crystal  symmetry  system  measured  theory  remark  result
GeSi3C3Sn  P3m1, #156  -  -  GGA-PBEsol  -  a-axis length 3.348 Å; c-axis lattice parameter 11.50 Å; D_calc 4.635 g cm⁻³; mean nearest-neighbour (NN) spacing 1.988 Å; min. internuclear distance 1.865 Å
In7As2Sb5  R3m  Pb substituting for In (site 4 of 7), 14.3% Pb  -  GGA-PBE  -  a-axis length 4.667 Å; c-axis lattice parameter 79.14 Å; average distance from the dopant site to its 4 nearest neighbors 2.875 Å; per-atom volume change ΔV/V_0 2.930 %
Cd2ZnSeTe2  P3m1, #156  -  -  GGA-PBEsol  -  a-axis length 4.398 Å; c-axis lattice parameter 10.80 Å
Hf2GeSiTe2  P-4m2, #115  -  -  GGA-PBEsol  -  a-axis length 3.705 Å; c-axis lattice parameter 9.149 Å
GeSi7C8  R3m  -  -  r²SCAN  -  a-axis length 3.097 Å; c-axis lattice parameter 60.82 Å
K2MgMnF6  C2/m, #12  -  -  GGA-PBE  -  a-axis length 11.33 Å; cell length b 3.227 Å; c-axis lattice parameter 7.893 Å; D_calc 3.122 g cm⁻³; mean nearest-neighbour (NN) spacing 2.203 Å; cell angle beta (conventional cell) 90.13 degrees
3R-tungsten disulfide  -  Cr incorporated on the W sublattice, 1 in 16  -  PBE+D3(BJ)  doubtful  a-axis length 3.150 Å; c-axis lattice parameter 18.10 Å; average distance from the dopant site to its 6 nearest neighbors 2.321 Å; per-atom volume change ΔV/V_0 -0.582 %
InGaP2  R3m  Ge substituting for P (next to 1 Ga and 3 In), 25% Ge  -  GGA-PBEsol  -  a-axis length 3.964 Å; c-axis lattice parameter 40.90 Å; average distance from the dopant site to its 4 nearest neighbors 2.587 Å; per-atom volume change ΔV/V_0 2.271 %
Sc5Ta5Ge6  Pm, #6  -  -  r²SCAN  -  a-axis length 7.754 Å; cell length b 5.433 Å; c-axis lattice parameter 7.775 Å; cell angle beta (conventional cell) 119.3 degrees
As2S3 (arsenic trisulfide)  -  free-standing 2D crystal  -  GGA-PBE  doubtful  a-axis length 4.584 Å
Ta3TiC4  Pm-3m, #221  Zr incorporated on the Ti sublattice, 1 in 4  -  GGA-PBE  -  a-axis length 4.468 Å; average distance from the dopant site to its 6 nearest neighbors 2.287 Å; per-atom volume change ΔV/V_0 1.345 %
Ba2ZrRuO6  C2/m, #12  -  -  GGA-PBE  -  a-axis length 11.03 Å; cell length b 3.303 Å; c-axis lattice parameter 7.906 Å; D_calc 6.489 g cm⁻³; mean nearest-neighbour (NN) spacing 2.190 Å; cell angle beta (conventional cell) 90.59 degrees
ScAlO3 (scandium aluminate)  R3c, #161  -  ScAlO3 (perovskite, Pnma): density 4.28 g/cm³  GGA-PBE  -  a-axis length 5.106 Å; c-axis lattice parameter 13.34 Å; D_calc 3.969 g cm⁻³; mean nearest-neighbour (NN) spacing 1.927 Å; min. internuclear distance 1.891 Å
PbF2 (lead fluoride)  Immm, #71  Bi incorporated on the Pb sublattice, under +1.6% of biaxial strain in the (110) plane, 1 in 8  -  GGA-PBEsol  -  a-axis length 4.086 Å; cell length b 4.234 Å; c-axis lattice parameter 5.987 Å; average distance from the dopant site to its 8 nearest neighbors 2.432 Å; per-atom volume change ΔV/V_0 -0.048 %
SiGe11  P3m1, #156  -  -  GGA-PBE  -  a-axis length 4.050 Å; c-axis lattice parameter 20.00 Å
rhombohedral barium titanate  R3m, #160  vanadium incorporated on the Ti sublattice, under -3% of biaxial strain in the (0001) plane, 1 in 7  -  GGA-PBEsol  -  a-axis length 5.488 Å; c-axis lattice parameter 6.950 Å; average distance from the dopant site to its 6 nearest neighbors 1.923 Å; per-atom volume change ΔV/V_0 -0.799 %
YSc5N6  P-3m1, #164  Al incorporated on the Sc sublattice (site 3 of 3), 1 in 15  -  GGA-PBEsol  -  a-axis length 3.197 Å; c-axis lattice parameter 15.66 Å; average distance from the dopant site to its 6 nearest neighbors 2.182 Å; per-atom volume change ΔV/V_0 -1.199 %
ordered Ta0.5Nb0.5P  Cm, #8  Ti incorporated on the Ta sublattice (site 2 of 2), 25% Ti  -  r²SCAN  -  a-axis length 11.88 Å; cell length b 3.327 Å; c-axis lattice parameter 6.662 Å; average distance from the dopant site to its 6 nearest neighbors 2.519 Å; per-atom volume change ΔV/V_0 -0.263 %
Pt3TeSe5  P3m1  Bi substituting for Pt (site 2 of 3), 1 in 12  -  r²SCAN+D3(BJ)  -  a-axis length 3.812 Å; c-axis lattice parameter 15.74 Å; average distance from the dopant site to its 6 nearest neighbors 2.820 Å; per-atom volume change ΔV/V_0 2.720 %
Pd2InSb  P4/mmm, #123  Al incorporated on the Sb sublattice, 25% Al  -  GGA-PBEsol  -  a-axis length 4.657 Å; c-axis lattice parameter 3.235 Å; average distance from the dopant site to its 8 nearest neighbors 2.620 Å; per-atom volume change ΔV/V_0 -3.041 %
PtNi3  Cmmm  Cu substituting for Ni (next to 8 Ni and 4 Pt), 8.33% Cu  -  GGA-PBEsol  -  a-axis length 5.101 Å; cell length b 7.095 Å; c-axis lattice parameter 2.609 Å; average distance from the dopant site to its 12 nearest neighbors 2.568 Å; per-atom volume change ΔV/V_0 0.419 %
PrYAl4  F-43m  -  -  GGA-PBE  -  a-axis length 7.947 Å
ordered Zr0.5Ti0.5Si2  Amm2, #38  -  -  r²SCAN  -  a-axis length 3.610 Å; cell length b 3.606 Å; c-axis lattice parameter 14.27 Å
Fe2Co3Ni3  P4mm  Pt substituting for Co (next to 4 Co, 4 Fe and 4 Ni), 16.7% Pt  -  GGA-PBEsol  -  a-axis length 3.527 Å; c-axis lattice parameter 7.015 Å; average distance from the dopant site to its 12 nearest neighbors 2.523 Å; per-atom volume change ΔV/V_0 3.333 %
In4PN3  P-43m, #215  Te incorporated on the P sublattice, 1 in 4  -  r²SCAN  -  a-axis length 5.271 Å; average distance from the dopant site to its 4 nearest neighbors 2.699 Å; per-atom volume change ΔV/V_0 2.446 %
InGaAl2Sb4  P-4m2, #115  Ge incorporated on the Al sublattice, 1 in 8  -  GGA-PBE  -  a-axis length 4.489 Å; c-axis lattice parameter 12.66 Å; average distance from the dopant site to its 4 nearest neighbors 2.765 Å; per-atom volume change ΔV/V_0 0.808 %
Pd (palladium)  -  thin (311)-oriented layer, about 10 Å thick  -  GGA-PBEsol  -  a-axis length 2.739 Å; cell length b 9.084 Å; mean nearest-neighbour (NN) spacing 2.687 Å; vertical distance between the top and bottom atoms 9.181 Å
TiP-type hafnium phosphide  -  -  a = 3.65 Å (hexagonal), density 9.78 g/cm³ (hexagonal, theoretical density)  r²SCAN  -  a-axis length 3.665 Å; c-axis lattice parameter 12.35 Å; D_calc 9.683 g cm⁻³; mean nearest-neighbour (NN) spacing 2.589 Å; min. internuclear distance 2.556 Å
BeGeP2  I-42d  B substituting for Be, 1 in 8  -  GGA-PBEsol  -  a-axis length 5.177 Å; c-axis lattice parameter 10.20 Å; average distance from the dopant site to its 4 nearest neighbors 2.002 Å; per-atom volume change ΔV/V_0 -1.802 %
BaLaCuBO5  P4bm  -  a = 5.574, c = 7.505 Å (diffraction)  GGA-PBEsol  -  a-axis length 5.523 Å; c-axis lattice parameter 7.514 Å
Ti3Ni4  R-3, #148  Pt incorporated on the Ni sublattice (8-fold site), 6.25% Pt  -  GGA-PBE  -  a-axis length 11.31 Å; c-axis lattice parameter 5.084 Å; average distance from the dopant site to its 8 nearest neighbors 2.604 Å; per-atom volume change ΔV/V_0 1.630 %
Zr3CN2  P-3m1  -  -  GGA-PBEsol  -  a-axis length 3.252 Å; c-axis lattice parameter 7.937 Å